Simulation summary

Formula & Space group & System & Method & Remark & Magnetic moment [μB/atom] & experiment \\
\hline
VInO3 & R3c & - & r²SCAN & - & 0.4 & - \\
Ag2MnCr2S6 & C2/m & - & r2SCAN+rVV10 & - & 0.8 & - \\
Fe3AlGe & R-3m & (10-11)-oriented surface, 16.8 Å film & HISS & - & 1.5 & - \\
Co2NiCu & I-4m2 & (100)-oriented surface, 5.3 Å film & HSE12s & - & 1.2 & - \\
V2Ti2O7 & P-1 & - & PBEsol+U & - & 0.4 & - \\
Sc5MnCu4 & P4/mmm & - & r²SCAN & - & 0.3 & - \\
Rb2NaMnF6 & - & (100)-oriented film, about 12 Å thick, with Cl for the outermost F & PBEsol & - & 0.4 & - \\
Ir8Co & I4/mmm & (100)-oriented surface, 16.1 Å film & PBEsol & - & 0.1 & - \\
Fe11Si & Cmmm & (010) surface, 5.9 Å film & r²SCAN & - & 2.5 & - \\
VFe2PdPt5 & Fmm2 & - & PBEsol & doubtful & 0.6 & - \\
Co2PtNiCu4 & P3m1 & (11-20)-oriented surface, 5.1 Å film & r²SCAN & - & 0.5 & - \\
Fe4Ni & - & (10-11)-oriented film, about 8 Å thick ({733} on the underlying cubic axes), with Cu for the outermost Fe & PBEsol & - & 1.9 & - \\
Zr4FeCu3 & P4/mmm & (110)-oriented surface, 6.8 Å film & r²SCAN & - & 0.3 & - \\
KGeVCl6 & P312 & (11-20) surface, 6.5 Å film & LDA & - & 0.2 & - \\
NbCo3 & Pmmn & - & OFR2 & - & 0.5 & NbCo3 (C15, Fd-3m): saturation moment per atom = 0.128 μB \\
FePtPdNi & I-4m2 & (100)-oriented surface, 5.7 Å film & BEEF-vdW & - & 1.2 & - \\
IrCo2Al & P4/mmm & (110) surface, 5.5 Å film & LDA & - & 0.4 & - \\
VBiO3 & Pnma & - & PBEsol & - & 0.4 & - \\
MnPtF6 & R-3 & (10-10)-oriented surface, 6.0 Å film & r²SCAN & not the ground state & 0.5 & - \\
Ti3Ga & - & (111)-oriented film, about 9 Å thick, with Al for the outermost Ga & WC & - & 0.2 & - \\
Co3PdNi2 & P3m1 & - & SOGGA & - & 1.1 & - \\
EuGa4 & I4/mmm & - & HISS & - & 1.4 & saturation moment per atom = 1.4 μB (BaAl4-type tetragonal, single crystal, in a saturating field, 2 K, isothermal magnetisation) \\
Mn3Ga2Al2 & - & (100)-oriented film, about 8 Å thick (on the ordered crystal's own axes), with Tl for the outermost Al & r²SCAN & - & 1.4 & - \\
MnPd2Ga & I4/mmm & - & HSE06 & - & 1.1 & - \\
MgMnTe2 & P-4m2 & - & HSE06 & not the ground state & 1.2 & - \\
MoCo2Al & Fm-3m & (110) surface, 6.2 Å film & HSE06 & - & 0.9 & - \\
Cs2IrFCl5 & I4mm & (100) surface, 14.2 Å film & r2SCAN+D3(BJ) & - & 0.1 & - \\
MnPt2Al & P4/mmm & (110) surface, 12.1 Å film & LDA & not the ground state & 1.0 & - \\
MnPdPt4 & C2/m & - & r²SCAN & not the ground state & 0.8 & - \\
PuBr3-type NdBr3 & - & - & LDA & - & 0.8 & - \\
MnS2 & R-3m & two-dimensional structure, 2 layers & r2SCAN+rVV10 & - & 1.0 & - \\
GdSI & Pmmn & two-dimensional structure, 1 layer & HSEsol & - & 2.3 & - \\